DFT results

Compound  Symmetry  Case  Theory  Remark  Result  experiment
rock-salt ScSb  Fm-3m, No. 225  under 3 GPa  r2SCAN  -  calculated Eg 0.00 eV  -
SrGaSiH  P3m1, No. 156  +1% (0001) biaxial strain  PBEsol  -  a-axis length 4.191 Å; cell parameter along the c axis 4.796 Å; D_calc 4.244 g/cm3; minimum distance from Sr to its nearest neighbors 2.454 Å; d_max from Sr to its first coordination shell 2.454 Å; out-of-plane strain ε⊥ for the (0001) orientation -0.918 %  unstrained SrGaSiH (P3m1): a = 4.188, c = 5.003 Å (diffraction)
AlPSe4  I-4, No. 82  -  PET-OMat-S (machine-learned potential)  -  volume per atom 27.9 Å^3/atom  -
Ga2AlN3  P3m1, No. 156  -  PBEsol  -  polycrystalline transverse sound velocity 4.583 km/s; ΘD (elastic) 680.1 K  -
NbFeSb half-Heusler  -  under 3 GPa  PBEsol  -  GH 91.21 GPa; E_VRH 237.1 GPa; elastic constant C11 362.3 GPa; elastic constant C12 115.3 GPa; elastic constant C44 74.32 GPa  -
SiSn  P63mc  +0.75% biaxial strain in the (0001) plane  PET-OMAD-S (machine-learned potential)  -  E_strained − E_unstrained 1.101 meV per atom; average in-plane normal stress (+ tensile, − compressive) 0.878 GPa  -
B19 AuCd  -  -  AM05  -  volume per atom 18.4 Å^3/atom  volume = 18.27 Å³/atom (diffraction)
rock-salt ZrN  Fm-3m  +1.5% uniaxial strain along [110], other dimensions held  PBEsol  -  average nearest-neighbor distance 2.276 Å; minimum distance from N to its nearest neighbors 2.276 Å; d_max from N to its first coordination shell 2.293 Å  -
2H-SiC  -  -2.25% biaxial strain in (10-10), no Poisson relaxation  GFN1-xTB (tight binding)  without LO-TO splitting  highest phonon wavenumber at q = 0 (without LO–TO splitting) 776 cm^-1  unstrained SiC (3C (zinc blende), F-43m): highest zone-centre phonon = 797.5 cm⁻¹ (292 K, FTIR reflectance)
CaZn2P2  P-3m1, No. 164  under 5 GPa  PBEsol  -  volume per atom 17.5 Å^3/atom  CaZn2P2 (P-3m1) at ambient pressure: volume = 19.31 Å³/atom (diffraction)
Mg2STe  P-4m2  -  rev-vdW-DF2  -  directional harmonic mean hole mass ⟨1/mh*⟩⁻¹ 0.594 m_0  -
ordered Ti0.5Hf0.5C  P4/mmm, No. 123  -  revTPSS  -  E_f -1.01 eV atom⁻¹  -
CdSb2O6  P-31m, No. 162  -  PET-OMat-S (machine-learned potential)  -  volume per atom 13.5 Å^3/atom  -
defect chalcopyrite ZnAl2Se4  -  keeping the CdAl2Se4 lattice  PBEsol  -  calculated Eg 1.88 eV  unstrained ZnAl2Se4 (I-4): band gap = 3.5 eV (single crystal, 298 K)
Sr2SeO  P4/mmm  -  PBEsol  doubtful: the cell and its end members may not have kept one structure  mixing enthalpy with respect to Fm-3m SrO and Fm-3m SrSe 355.1 meV per atom  -
CaMg2Bi2  P-3m1  at 2 GPa  PBEsol  -  a-axis length 4.667 Å; cell parameter along the c axis 7.452 Å; D_calc 5.986 g/cm3; average nearest-neighbor distance 2.945 Å; minimum distance from Ca to its nearest neighbors 3.213 Å; d_max from Ca to its first coordination shell 3.213 Å  CaMg2Bi2 (Al2CaSi2 type, P-3m1) at ambient pressure: density = 5.8 g/cm³ (direct density measurement); CaMg2Bi2 (P-3m1) at ambient pressure: a = 4.724, c = 7.651 Å (173 K, diffraction)
TiMo5Pt2  P-4m2  -  r2SCAN  -  near-Fermi-level density of states (DOS, window half-width ≈ 0.2 eV) 1.016 states/eV per atom  -
D022 VAl3  -  under uniaxial strain of +4.5% in the [110] direction, other dimensions fixed  LDA  doubtful  near-Fermi-level density of states (DOS, window half-width ≈ 0.2 eV) 0.211 states/eV per atom  -
D022 TiAl3  -  uniaxial strain ∥ [001]: +0.8%  PET-MAD-S 1.6 (machine-learned potential)  -  lowest Γ-point phonon frequency excluding acoustic modes (imaginary reported as negative) 200.9 cm^-1  -
TiSiC2  P-4m2  -  PBEsol  -  lowest Γ-point phonon frequency excluding acoustic modes (imaginary reported as negative) 254.7 cm^-1; average lattice thermal conductivity at room temperature 80.46 W m-1 K-1; κL perpendicular to c at room temperature 95.45 W m-1 K-1; c-axis phonon thermal conductivity κph at room temperature 50.47 W m-1 K-1; average lattice thermal conductivity of the isotopically pure crystal at room temperature 87.22 W m-1 K-1  -
epsilon-Ti2N  P4_2/mnm, No. 136  +2.4% (001) biaxial strain  MACE-MPA-0 (machine-learned potential)  -  volume per atom 12.7 Å^3/atom  unstrained Ti2N (P42/mnm): volume = 12.37 Å³/atom (diffraction)
B2 ScAg  Pm-3m, No. 221  -  PBEsol  -  volume per atom 19.4 Å^3/atom  volume = 19.86 Å³/atom (diffraction)
cubic ZnSe  -  -  r2SCAN  -  calculated smallest valence-to-conduction band gap at the same k-point 1.911 eV  band gap = 2.71 eV (298 K)
fcc Rh  -  -  LDA  -  calculated Eg 0.00 eV  band gap = 0 eV (a metal, no gap)